Calculated properties

LaYAl₂O₆ (space group I4̄2m) by rSCAN -> calculated Eg^dir 4.168 eV
HfZr3S2Se6 (space group Pm) by PBE+D3(BJ) -> calculated Eg^dir 0.265 eV
Cs4GaNbBr12 (space group R-3m) by HSE06@PBE -> calculated Eg^dir 1.827 eV
ZrTi3O8 (space group C222), +2.4% shear strain between [100] and [010] by DFT (r2SCAN) (remark: doubtful: the cells may differ in a second way, such as a distortion that only some of them made, so their differences needn't come from the stated change) -> electron effective mass m* 0.75 mₑ
AuInCr₄Se₈ (space group F4̄3m) by hybrid DFT (HSE06) -> calculated energy gap 0.25 eV
Ca₃SnSe₄ (space group Pmmm) by DFT-LDA -> atomic volume 25.0 Å³/atom
CoRuGeSi (space group P21) by DFT-LDA (remark: doubtful: it includes the strain energy of another functional's geometry) -> E_form -0.43 eV per atom
Ga2SeS (space group P63mc) by HSE06@PBE -> calculated energy gap 2.05 eV
Ge2S3Se (space group P3m1) by DFT (r2SCAN) -> calculated energy gap 0.00 eV
Ga₄PAs₃ (space group Amm2), +3% (001) biaxial strain, out-of-plane dimension fixed by PBE0@PBE -> calculated Eg^dir 1.621 eV; vs lab value: Ga4PAs3 (alloy, F-43m): band gap = 1.72 eV (film, photoluminescence)
NbMo (space group Cmmm), +3% isotropic strain within the (100) plane by DFT (PBEsol) -> atomic volume 16.9 Å³/atom
Al₃SbAs₂ (space group P3m1), shear strain of +6.75% between the [112̄0] and [11̄00] directions by DFT (PBEsol) -> total energy per atom referenced to zero strain 13.53 meV atom⁻¹, shear stress τ 2.571 GPa
RhCo (space group R-3m), at 8 GPa by PBE+rVV10L -> density of states within about 0.2 eV of the Fermi energy 1.516 states/eV per atom, mean Fermi velocity ⟨vF⟩ 3.638 10⁵ m/s, spin polarisation in the vicinity of the Fermi level -12.95 %, maximum site-projected spin moment 1.666 Bohr magnetons
Tm2Dy2Ni4Sn7 (space group I4/mmm) by DFT (PBE) -> unit cell dimension a 14.69 angstrom, c-axis lattice parameter 5.712 angstrom
YBi2O4Cl (space group P4/mmm) by DFT-LDA -> electron effective mass m* 0.26 mₑ
GeSi₄C₅ (space group P3m1) by PET-OMAD-S (machine-learned potential) (remark: without LO-TO splitting) -> ω_max(Γ) 894 cm^-1
β-tridymite SiO2 (space group P63/mmc) by DFT (PBEsol) -> unit cell dimension a 5.259 angstrom, c-axis lattice parameter 8.583 angstrom, density 1.941 g/cm³, ⟨dNN⟩ 1.610 angstrom, minimum first-shell distance around Si 1.610 angstrom, largest Si–ligand distance in the first coordination shell 1.610 angstrom; vs lab value: a = 5.03, c = 8.22 Å (high tridymite, high-temperature form), density = 2.22 g/cm³ (β-tridymite, high-temperature form)
SiGe (space group P-6m2) by DFT-LDA -> elastic constant C44 47.50 GPa, Voigt-Reuss-Hill Poisson ratio ν_VRH 0.225, empirical-model Hv 8.702 GPa, speed of sound (longitudinal, polycrystalline) 6.322 km s⁻¹, S-wave velocity of the polycrystalline material 3.768 km s⁻¹, Debye temperature ΘD from the average sound velocity 453.0 K
wurtzite GaN (space group P6₃mc) by DFT (PBEsol) -> atomic volume 11.4 Å³/atom; vs lab value: volume = 11.52 Å³/atom (diffraction)
InLi₃O₂ (space group R3̄m) by SevenNet-0 (machine-learned potential) (remark: doubtful: it relaxed to a cell whose proportions differ from the given one's by over 8%) -> bulk modulus 47 GPa
WCrB₈ (space group C2/m) by r2SCAN+rVV10 -> density of states within about 0.2 eV of the Fermi energy 0.101 states/eV per atom
VFe2Sn (space group I4/mmm) by DFT (PBE) -> magnetization M 0.00 μB/atom
PtCuAsS₂ (space group Cmc2₁), +2.4% [010] uniaxial strain, lateral dimensions fixed by DFT (PBEsol) (remark: doubtful) -> density of states within about 0.2 eV of the Fermi energy 0.113 states/eV per atom
CoNi3Al4 (space group P4/mmm), at 6 GPa by SevenNet-0 (machine-learned potential) -> atomic volume 11.5 Å³/atom
MgZnSe₂ (space group P3m1) by DFT-LDA (remark: doubtful: it includes the strain energy of another functional's geometry) -> ΔE relative to R3m 0.86 meV atom⁻¹
HfNbO4 (space group R-3m) by MACE-MPA-0 (machine-learned potential) -> atomic volume 10.8 Å³/atom
HfTiS2Se2, sheet, +1% biaxial strain in its plane by DFT (PBEsol) -> total energy per atom referenced to zero strain 1.655 meV atom⁻¹, average in-plane stress σ2D (+ tensile, − compressive) 0.843 N/m
LaScB2Se6 (space group R-3) by MACE-MPA-0 (machine-learned potential) -> atomic volume 25.7 Å³/atom
In6N5P (space group P3m1) by PET-MAD-S 1.6 (machine-learned potential) -> Hill-averaged shear modulus GH 44.11 GPa, polycrystalline Young's modulus (Hill) 117.8 GPa, elastic constant C11 180.4 GPa, elastic constant C12 92.84 GPa, elastic constant C13 82.08 GPa, elastic constant C33 201.3 GPa
LiPtCd₂ (space group Fm3̄m), same cell size and shape as LiPtIn₂ by PET-OMAD-S (machine-learned potential) -> bulk modulus 80 GPa
VReS₂Te₂ (space group P6̄m2), -1.5% isotropic strain within the (0001) plane by PBE+D3(BJ) -> lattice strain perpendicular to the (0001) planes 0.748 %
WAl₃ (space group I4/mmm) by DFT (r2SCAN) (remark: without LO-TO splitting) -> ω_max(Γ) 384 cm^-1